DFT results

r2SCAN predicts that SnSi3C (C2/m) (remark: doubtful: it includes the strain energy of another functional's geometry) has an E_form of 0.47 eV atom⁻¹. PBE predicts that Nb2CSi (No. 166) (remark: doubtful: it includes the strain energy of another functional's geometry) has an E_form of -0.42 eV atom⁻¹. PBE predicts that full-Heusler AlFeCo2 has a V/N of 11.6 Å³ per atom. PET-OMAD-S (machine-learned potential) predicts that molybdenum indium telluride (Mo3InTe3) (No. 176) (under uniaxial strain of +2% in the [11-20] direction, other dimensions fixed) has a frequency of the lowest Γ-point optical mode (negative values denote imaginary frequencies) of 31.76 cm⁻¹. PET-MAD-S 1.6 (machine-learned potential) gives Sr3GeSe4 (No. 221) a longitudinal acoustic velocity (polycrystalline average) of 4.381 km s⁻¹, a S-wave velocity of the polycrystalline material of 2.572 km s⁻¹ and a Debye temperature from elastic wave velocities of 276.0 K. PBE predicts that titanium tantalum germanide (TiTaGe4) (No. 22) (+1% equibiaxial strain in (100)) has a longest Ta–X distance (X = first-shell neighbor) of 2.941 angstrom and an out-of-plane strain ε⊥ for the (100) orientation of -0.568 %. HSE06@PBE gives Hf2SiN4 (No. 122) a calculated lowest direct bandgap of 2.914 eV. r2SCAN gives indium aluminum arsenide (InAl3As4) (No. 6) a mean bond length between the As site and its 4 nearest neighbours of 2.505 angstrom. SevenNet-l3i5 (machine-learned potential) gives YLi4SbO6 (No. 5) a frequency of the lowest Γ-point optical mode (negative values denote imaginary frequencies) of 56.17 cm⁻¹. GW (G₀W₀@PBE) gives GaAlAs2 (P3m1) a calculated lowest direct bandgap of 1.520 eV. Measurements on unstrained AlN (P63mc) find a volume of 10.43 Å³/atom (diffraction). MEAM (force field) gives cubic aluminum nitride (No. 216) (-1% equibiaxial strain in (111)) a V/N of 10.3 Å³ per atom. PBE gives Cd2SeTe (No. 156) (-1.5% equibiaxial strain in (0001)) (remark: without LO-TO splitting) a highest Γ-point phonon frequency of 167 cm⁻¹.